Computed values

AgI (P-3m1, #164) by vdW-DF3-opt1 => computed band gap 1.32 eV; vs measured: AgI (wurtzite, P63mc): band gap 2.8 eV (300 K)
W4GeSi7 (P4mm) by HSE06 hybrid DFT => computed band gap 0.00 eV
Ba2Pd (I4/mmm) by HSE06 hybrid DFT => computed band gap 0.00 eV
AgSbTe2 (R-3m) by r2SCAN meta-GGA => computed band gap 0.00 eV; vs measured: AgSbTe2 (alloy, Fm-3m): band gap 0.3 eV (optical reflectance)
TlNbOBr4 (C2, #5), at 2 GPa by RS-DDH => computed band gap 1.81 eV
thortveitite-type Sc2Ge2O7 by PBE0 => computed band gap 7.09 eV
ordered CdCl1.5Br0.5 (Pmm2, #25) by DFT-LDA => computed band gap 2.38 eV
K2GaScO4 (P2/m) by DFT (PBEsol) => computed band gap 3.21 eV
BAlAs2 (Pmm2, #25), ε_biax = +3% in the (001) plane by DD-RSH-CAM => computed band gap 0.84 eV
ScRuCoP2 (I-4m2) by DFT (PBEsol) => computed band gap 0.00 eV
Na2VI3F (Immm) by HSE06 hybrid DFT => computed band gap 2.61 eV
Ba2LaZrO6 (C2/m, #12), at 12 GPa by HSE06 hybrid DFT => computed band gap 0.00 eV
C54-TiSi2, ε_biax = +1% in the (010) plane by HISS => computed band gap 0.00 eV; vs measured: unstrained TiSi2 (face-centred orthorhombic, Fddd): band gap 0 eV (a metal, no gap)
ordered CuIn0.5Ga0.5S2 (I-4, #82), -1.5% [110] uniaxial strain by DFT (PBEsol) => computed band gap 0.40 eV
CaMgCdSb2 (Cm, #8) by DFT-LDA => computed band gap 0.56 eV
InTaF6 (Fm-3m, #225) by r2SCAN0 => computed band gap 5.69 eV
HfGeO4 (Cmmm, #65) by HSE06 hybrid DFT => computed band gap 3.39 eV
ordered Hf0.5Zr2.5Rh2Cu (I4mm, #107), ε_biax = +1.5% in the (110) plane by HISS => computed band gap 0.00 eV
ordered PbZnS0.5TeSe0.5 (Pm, #6) by TPSSh => computed band gap 1.19 eV
MoP (P-6m2), +1.5% biaxial strain in the (11-20) plane by HSE03 => computed band gap 0.00 eV; vs measured: unstrained MoP (P-6m2): band gap 0 eV (a metal, no gap)
ordered In0.5Ga0.5As0.25Sb0.75 (P-4m2, #115), fixed In2Al2AsSb3 cell by r2SCAN+SOC => computed band gap 0.00 eV
InS (Pnnm), -2.4% biaxial strain in the (100) plane by DFT (PBEsol) => computed band gap 1.08 eV; vs measured: unstrained InS (β, orthorhombic, Pnnm): band gap 2.07 eV (indirect)
La2Zn2PSbO2 (P4mm), +3% uniaxial strain along [100], other dimensions held by HSE06 hybrid DFT => computed band gap 0.62 eV
HPbSeBr (C2/m, #12) by HSEsol => computed band gap 2.26 eV
ordered Mg0.75Zn0.25O (P3m1, #156), -1% [0001] uniaxial strain by HSE06 hybrid DFT => computed band gap 3.77 eV
ReNbB2 (Amm2) by HSE06 hybrid DFT => computed band gap 0.00 eV
SrAl2S4 (I422, #97) by HSE06 hybrid DFT => computed band gap 4.95 eV
ordered Sc0.5In0.5N (C2/m, #12), +1.2% [001] uniaxial strain by BLYP => computed band gap 1.47 eV
ordered Na0.5Li0.5ZnI3 (Cm, #8) by DFT (PBEsol) => computed band gap 2.46 eV
CoPSe (P213), on the lattice of RhPSe by HSEsol+SOC => computed band gap 1.54 eV
LiRhS2 (P-3m1) by HSE06 hybrid DFT => computed band gap 1.90 eV
Ba3In2As3P (C2, #5), at 2 GPa by HISS => computed band gap 1.80 eV